DFT results

HSE06, on the structure from r2SCANh gives Na2Ti6O13 (space group C2/m) an ε∞ (HSE06) of 4.31.

HSE06, on the structure from r2SCAN gives trigonal PbAs₂O₆ (space group P-31m) an ε∞ (HSE06) of 3.92.

HSE06, on the structure from B3LYP predicts that orthorhombic Mg₂CdTeSe₂ (space group Cmc2₁) has an ε∞ (HSE06) of 5.07.

HSE06, on the structure from r2SCAN+U gives monoclinic NiTeO₄ (space group P2₁/c) an ε∞ (HSE06) of 4.30.

HSE06, on the structure from r2SCAN+rVV10 predicts that Sn2WO5 (space group P21/c) has an ε∞ (HSE06) of 5.08.

HSE06, on the structure from r2SCANh predicts that monoclinic Ca₂Si₂As₃P (space group C2) has an ε∞ (HSE06) of 8.90.

HSE06, on the structure from r2SCAN gives tetragonal GaTiTaO₆ (space group P4₂nm) an ε∞ (HSE06) of 4.97.

HSE06, on the structure from r2SCAN predicts that orthorhombic Ba₃Sc₂F₁₂ (space group Immm) has an ε∞ (HSE06) of 2.18.

HSE06, on the structure from r2SCAN gives wurtz-stannite Li₂CdGeS₄ an ε∞ (HSE06) of 4.39.

HSE06, on the structure from r2SCAN gives monoclinic CdSn₃Ta₂O₉ (space group Cm) an ε∞ (HSE06) of 5.19.

HSE06, on the structure from r2SCAN0 gives cristobalite-type boron phosphate (space group I-4) an ε∞ (HSE06) of 2.47. Experiment gives it an electronic permittivity of 2.7 (tetragonal I-4, single crystal, in the basal plane, 300 K, FTIR reflectivity).

HSE06, on the structure from r2SCANh gives rhombohedral KNdO₂ (space group R-3m) an ε∞ (HSE06) of 3.33.

HSE06, on the structure from r2SCAN gives MgInGaO4 (space group R3m) an ε∞ (HSE06) of 3.50.

HSE06, on the structure from r2SCAN gives triclinic Gd₃CuO₆ (space group P-1) an ε∞ (HSE06) of 4.71.

HSE06, on the structure from r2SCAN gives cubic Cd₂Sb₂O₇ (cadmium pyroantimonate) (space group Fd-3m) an ε∞ (HSE06) of 3.98.

HSE06, on the structure from r2SCAN predicts that La2Zr2O7 (space group Fd-3m) has an ε∞ (HSE06) of 4.18.

HSE06, on the structure from r2SCAN+rVV10 predicts that monoclinic BaGa₂As₂ (space group P2₁/c) has an ε∞ (HSE06) of 11.13.

HSE06, on the structure from r2SCANh gives monoclinic GaAl₂Sb₃ (space group Cc) an ε∞ (HSE06) of 11.02.

HSE06, on the structure from r2SCANh gives rhombohedral Sc₃GaO₆ (space group R-3) an ε∞ (HSE06) of 3.88.

HSE06, on the structure from r2SCAN predicts that orthorhombic CsCuO (space group Cmcm) has an ε∞ (HSE06) of 3.28.

HSE06, on the structure from r2SCANh predicts that tetragonal Zr₃GeO₈ (space group I-42m) has an ε∞ (HSE06) of 4.49.

HSE06, on the structure from r2SCAN+rVV10 gives rhombohedral BiCuP₂S₆ (space group R-3) an ε∞ (HSE06) of 6.65.

HSE06, on the structure from r2SCAN predicts that orthorhombic SnAs₄O₁₂ (space group Pbcn) has an ε∞ (HSE06) of 2.63.

HSE06, on the structure from r2SCANh gives Li2TeO4 (space group P4122) an ε∞ (HSE06) of 3.03.